Computed values

In experiments on unstrained NaCuO (I4/mmm), a = 8.861, c = 4.666 Å (diffraction). At the DFT-PBE level, NaCuO (I4/mmm) (-3.6% biaxial strain in the (001) plane) shows a unit-cell parameter a of 8.570 Å, a unit-cell edge length c of 4.853 Å, a mass per unit volume of 3.821 g/cc, a mean NN distance of 1.983 Å, a shortest center-to-vertex distance in the Na coordination polyhedron of 2.299 Å and a first-shell Na bond distance (max.) of 2.432 Å. According to DFT-r2SCAN, Ba3HfSn2O9 (P4/mmm) has a mass per unit volume of 7.555 g/cc, a mean NN distance of 2.240 Å, a unit-cell parameter a of 4.151 Å, a unit-cell edge length c of 12.40 Å and a mean bond length between the Sn site and its 6 nearest neighbours of 2.071 Å. According to SevenNet-0 (machine-learned potential), RuRhPtNi (Pmmm) has a G_Hill of 74.51 GPa, a modulus of elasticity (Hill average) of 203.6 GPa, a Poisson's ratio (Voigt–Reuss–Hill average) of 0.366, a longitudinal sound speed in the polycrystalline material of 5.039 km/s, a polycrystalline shear wave velocity of 2.316 km/s and a ΘD (elastic) of 324.9 K. According to HSE06@PBE, InAlPSb (Pmm2) (+2.4% uniaxial strain along [001]) has a computed minimum direct band gap of 0.773 eV. According to MS2, IrCu2Al6 (I4/mmm) (at 3 GPa) has a V/N of 15.7 Å^3/atom. Experiment gives RbF (Fm-3m) a volume of 22.43 Å³/atom (diffraction). According to DFT (LDA), rock-salt RbF (Fm-3m) has a V/N of 20.0 Å^3/atom. At the DFT-PBE level, a sheet of NiCl2 shows an ionization potential (IP) of 6.64 eV. At the HSE06@PBE level, CdGe2Cl6 (P-3m1) shows a computed electronic band gap of 3.53 eV. According to DFT-PBE, LaNdBi2 (R-3m) has a magnetic moment per atom of 0.80 Bohr magnetons per atom. According to DFT-PBE, HgNI (P21/c) (at 4 GPa) has a V/N of 28.3 Å^3/atom. At the PBEsol+D3(BJ) level, a 2D sheet of arsenic (remark: doubtful: it relaxed to a cell whose proportions differ from the given one's by over 8%) shows a computed electronic band gap of 0.00 eV. At the PET-OMat-S (machine-learned potential) level, B20 CoSi (P213) (-1% uniaxial strain along [001]) shows a total energy per atom referenced to zero strain of 0.975 meV per atom and a uniaxial tensile stress (negative in compression) of -2.931 GPa. At the HSE06@PBE level, a 2D sheet of tin selenide shows a computed minimum direct band gap of 1.114 eV. At the DFT-PBEsol level, Cs4HfSnCl12 (R-3m) (-1.5% biaxial strain in the (10-10) plane) shows a computed minimum direct band gap of 2.911 eV. According to DFT-PBEsol, PtGe2Se3 (Immm) has an electronic density of states near the Fermi level (within about 0.2 eV) of 0.367 states/eV per atom. According to DFT-PBE, ordered PdSe0.75S1.25 (R3) (-0.8% biaxial strain in the (0001) plane) has an electronic density of states near the Fermi level (within about 0.4 eV) of 0.599 states/eV per atom, a total energy per atom referenced to zero strain of 0.899 meV per atom and a mean biaxial stress (tension positive) of -0.956 GPa.